Simulation summary

Q: What does DFT-r2SCAN give for Cs2CoO4 [Pnma]?
A: The ρ is 4.42 g/cc and the E_coh is 3.71 eV/atom.

Q: What does DFT-r2SCAN give for Mg3Zr4N7 [C2/m]?
A: The shear modulus G is 152 GPa and the Young's modulus is 368 GPa.

Task: estimate the r2SCAN+D4 result for SbAsSeS2 [Pnma].
Answer: compression modulus 23 GPa

Q: What does r2SCAN+U give for CuRu2O6 [P-1] (remark: the magnetic order is undecided)?
A: The magnetization M is 0.00 μB per atom.

Task: estimate the DFT-r2SCAN result for KNiAlH6 [Imma].
Answer: ρ 2.51 g/cc, decomposition energy ΔE_d (compound minus competing phases) 83 meV per atom and E_coh 2.74 eV/atom

Task: estimate the DFT-r2SCAN result for SrLaAlTiO6 [F-43m].
Answer: ρ 5.81 g/cc, decomposition energy ΔE_d (compound minus competing phases) 12 meV per atom and E_coh 6.63 eV/atom

Task: estimate the DFT-PBEsol result for BaThCuZnSi2 [P3m1].
Answer: V/N 22.5 Å³ per atom

In experiments on Cs3BS3 (P21/c), the volume is 33.02 Å³/atom (diffraction).
Q: What does DFT-r2SCAN give for Cs3BS3 [P21/c]?
A: The V/N is 34.1 Å³ per atom.

Task: estimate the r2SCAN+U result for Na4Ni7O16 [P-1].
Answer: compression modulus 91 GPa

Task: estimate the r2SCAN's harmonic phonons, and in part a learned potential's expansion of a structure that it relaxed and DFT didn't result for wurtzite beryllium telluride.
Answer: zero-point renormalization of the band gap (r2SCAN phonons) -77 meV, vibrational correction to the static bandgap at room temperature from r2SCAN lattice dynamics -128 meV and rate of band-gap change with temperature around 300 K, using r2SCAN lattice dynamics -0.268 meV/K

Q: What does DFT-HSE06 give for RaB2O4 [R3c]?
A: The theoretical VBM–CBM gap is 6.25 eV.

Task: estimate the DFT-r2SCAN result for Bi4Ru3O12 [I-43d].
Answer: ρ 7.33 g/cc, decomposition energy ΔE_d (compound minus competing phases) 330 meV per atom and E_coh 4.18 eV/atom